With GGA-PBEsol, we obtain for fcc Cu (+0.75% (001) biaxial strain) a resistivity at 300 K of 2 μΩ cm. In experiments on unstrained Cu (Fm-3m), the resistivity is 1.72 μΩ cm (OFHC copper). With LDA (VWN), we obtain for CuNaO2 in C2/m a calculated band gap of 0.4 eV. With PET-MAD-S 1.6 (machine-learned potential), we obtain for ordered MoGe0.5Si1.5 in P4mm (remark: without LO-TO splitting) a top optical phonon of 431 cm⁻¹. Calculations on BaLiAs in P-6m2 with PET-OMAD-S (machine-learned potential) yield a mean lattice thermal conductivity at 300 K of 2.552 W/(m K), a lattice thermal conductivity across the c axis at 300 K of 2.432 W/(m K), a lattice thermal conductivity along the c axis at 300 K of 2.790 W/(m K) and a mean lattice thermal conductivity at 300 K with a single isotope of each element of 2.565 W/(m K). Calculations on ordered AlSb0.25As0.75 in I-42m with PET-OMAD-S (machine-learned potential) yield a volume of 24 Å³ per atom. Calculations on NbTa3 in P4/mmm with r²SCAN yield a volume of 18 Å³ per atom. Calculations on rock-salt CaS in Fm-3m (at 2 GPa) with GGA-PBEsol yield a bulk modulus of 70 GPa. As measured, CaS (Fm-3m) at ambient pressure has a bulk modulus of 64 GPa. With GGA-PBEsol, we obtain for CsCl-type AgLi an electron-phonon coupling constant λ of 0.394 and an electrons' mean free path at 300 K of 14.31 nm. Calculations on CSi5 in I-4m2 with GGA-PBEsol (remark: doubtful) yield a density of states within about 0.2 eV of the Fermi level of 0.067 states/eV per atom. With LDA, we obtain for Pb2BaP2 in P-3m1 a lowest optical phonon at the zone centre (negative if imaginary) of 57.89 cm⁻¹. With GGA-PBEsol, we obtain for face-centered cubic Zr a density of states within about 0.2 eV of the Fermi level of 1.424 states/eV per atom, a mean Fermi velocity of 5.082 10⁵ m/s, a shear modulus (Hill average) of 32.40 GPa, a Young's modulus (Hill average) of 87.34 GPa, an elastic constant C11 of 120.6 GPa and an elastic constant C12 of 83.35 GPa. When Zr (P63/mmc) is measured, the shear modulus is 37.5 GPa (298 K, ultrasonic sound velocities). When Zr (hexagonal, P63/mmc) is measured, the Young's modulus is 94.5 GPa (298 K). With GGA-PBEsol, we obtain for CuAu-ordered In0.5Ga0.5P in P-4m2 (+1.5% (001) biaxial strain) a lattice constant a of 4.046 Å, a lattice constant c of 5.599 Å, a density of 4.466 g/cm³, a mean distance to the nearest neighbour of 2.428 Å, a shortest distance from Ga to its first shell of neighbours of 2.395 Å and a longest distance from Ga to its first shell of neighbours of 2.395 Å. Calculations on InBNAs in R3m with GGA-PBEsol yield a calculated band gap of 0.0 eV. Calculations on B1 LaS with PET-OMat-S (machine-learned potential) yield a volume of 25 Å³ per atom. As measured, it has a volume of 25.08 Å³/atom (diffraction). With PET-MAD-S 1.6 (machine-learned potential), we obtain for hcp Li in P63/mmc a volume of 21 Å³ per atom. As measured, it has a volume of 21.34 Å³/atom (78 K, diffraction). With LDA, we obtain for antifluorite Na2Se (remark: doubtful) a hole mass (harmonic mean over directions) of 0.694 m_e. Calculations on PtZrGe in F-43m (under 3 GPa) with GGA-PBEsol yield a lattice constant a of 6.091 Å, a density of 10.55 g/cm³, a mean distance to the nearest neighbour of 2.638 Å, a shortest distance from Zr to its first shell of neighbours of 2.638 Å, a longest distance from Zr to its first shell of neighbours of 2.638 Å and a change in volume of -1.793 %. Calculations on ordered Sc0.5In0.25Al0.25N in R-3m with GGA-PBE yield a mean electron mass of 0.52 electron masses. With GGA-PBEsol, we obtain for HgAl2S4 in I-4 (remark: doubtful) a hole mass (harmonic mean over directions) of 0.510 m_e. Calculations on VTiC2 in P4/mmm with GGA-PBEsol yield a lowest optical phonon at the zone centre (negative if imaginary) of 292.2 cm⁻¹, a resistivity from phonons at 300 K (in the basal plane) of 33.66 μΩ cm, a resistivity from phonons at 300 K (along c) of 20.52 μΩ cm, an electron-phonon coupling constant λ of 0.692 and an electrons' mean free path at 300 K of 4.327 nm. With GGA-PBEsol, we obtain for rock-salt HgS a volume of 20 Å³ per atom. Experimentally, HgS (F-43m) has a volume of 25.05 Å³/atom (diffraction). Calculations on BeSO4 in I-4 (+2.4% biaxial strain in the (001) plane, other dimensions held) with GGA-PBEsol yield an energy relative to the unstrained cell of 1.839 meV/atom and a mean in-plane stress, positive in tension of 1.326 GPa. With PET-OMat-S (machine-learned potential), we obtain for Ru3TaTi2 in P4/mmm an elastic constant C44 of 87.33 GPa, a Poisson's ratio (Hill average) of 0.320, a longitudinal speed of sound in a polycrystal of 5.630 km/s, a transverse speed of sound in a polycrystal of 2.899 km/s and an elastic Debye temperature of 391.4 K. With r²SCAN, we obtain for D022 Al3Ti in I4/mmm (ε_[001] = +1.6%, uniaxial) a density of states within about 0.2 eV of the Fermi level of 0.385 states/eV per atom, a mean Fermi velocity of 5.235 10⁵ m/s, a Drude plasma energy (mean over directions) of 4.461 eV, a Drude plasma energy (in the basal plane) of 4.625 eV, a Drude plasma energy (along c) of 4.116 eV and a resistivity times mean free path, ρλ (mean over directions) of 14.55 10⁻¹⁶ Ω m².